First-principles data

Gd3Zr2B10 [P6/mmm]
functional: PBE
volume: 11.5 Å^3/atom

CsRb2KAu4 [P4/mmm]
functional: PBE
volume: 45.6 Å^3/atom

Mn3F8 [C2]
functional: r2SCAN+U
volume: 14.5 Å^3/atom

ScCoIr2B2 [Cmmm]
functional: r2SCAN
volume: 11.8 Å^3/atom

BaHf(BO3)2 [R-3c]
functional: PBE
volume: 13.4 Å^3/atom
experiment: BaHf(BO3)2 (R3c): volume = 13.00 Å³/atom (295 K, diffraction)

NbSe2I2 [P-1]
functional: r2SCAN+rVV10
volume: 30.3 Å^3/atom

platinous iodide [Im-3m]
functional: r2SCAN+rVV10
volume: 36.2 Å^3/atom

rhodium monogermanide [Pnma], no spin
functional: r2SCAN
volume: 15.1 Å^3/atom
experiment: RhGe (Pnma): volume = 15.01 Å³/atom (diffraction)

LaNi2Sn2 [I4/mmm]
functional: r2SCAN
volume: 20.3 Å^3/atom

LaNiPO [P4/nmm]
functional: r2SCAN
volume: 16.6 Å^3/atom
experiment: volume = 16.58 Å³/atom (296 K, diffraction)

TiAl2Si [I-4m2]
functional: r2SCAN
volume: 14.6 Å^3/atom

Li2Mn(OH)6 [P1]
functional: r2SCAN+rVV10
volume: 6.9 Å^3/atom

potassium hexafluorotantalate(V) [P63/mmc]
functional: r2SCAN
volume: 23.5 Å^3/atom

Sr4AuN2I [R-3m]
functional: r2SCAN
volume: 25.7 Å^3/atom

tetragonal sodium tetrathiophosphate
functional: HSE06
volume: 21.6 Å^3/atom
experiment: volume = 21.44 Å³/atom (300 K, diffraction)

Fe2(SO4)2F3 [P-1]
functional: r2SCAN+U
volume: 14.4 Å^3/atom

CaMnF5 [C2/c]
functional: r2SCAN
volume: 14.4 Å^3/atom
experiment: CaMnF5 (P2/c): volume = 14.28 Å³/atom (293 K, diffraction)

SmVO4 [I41/amd]
functional: r2SCAN
volume: 14.1 Å^3/atom
experiment: volume = 13.89 Å³/atom (diffraction)

Li3SbS4 [P-43m]
functional: HSE06
volume: 29.1 Å^3/atom

beta-NiGa
functional: r2SCAN
volume: 11.9 Å^3/atom
experiment: volume = 12.09 Å³/atom (diffraction)

Na2Mn3F12 [P312]
functional: r2SCAN+U
volume: 12.3 Å^3/atom

CaGdAlO4 [Cmc21]
functional: PBE
volume: 11.7 Å^3/atom

Pt2SBr2 [I-4m2]
functional: HSE06+D3
volume: 21.1 Å^3/atom

calcium superoxide [C2/m]
functional: r2SCAN+rVV10
volume: 12.7 Å^3/atom

Sb2S3 [P21/m]
functional: r2SCAN+rVV10
volume: 27.5 Å^3/atom
experiment: Sb2S3 (Pnma): volume = 24.30 Å³/atom (diffraction)

Li2B2H7(BH4) [P1]
functional: PBE
volume: 10.8 Å^3/atom

Pd6Cu2B [P-3m1]
functional: r2SCAN
volume: 13.7 Å^3/atom

CsBrF6 [R-3]
functional: r2SCAN+rVV10
volume: 17.0 Å^3/atom
experiment: volume = 17.48 Å³/atom (diffraction)

Cd3Si13P12Cl10 [P3]
functional: r2SCAN+rVV10
volume: 23.4 Å^3/atom

gadolinium scandium oxide [Pnma]
functional: PBE
volume: 12.8 Å^3/atom
experiment: volume = 12.47 Å³/atom (diffraction)

strontium disulfide [I4/mcm]
functional: r2SCAN
volume: 24.0 Å^3/atom

Ag3BiS3 [R3c]
functional: r2SCAN
volume: 22.8 Å^3/atom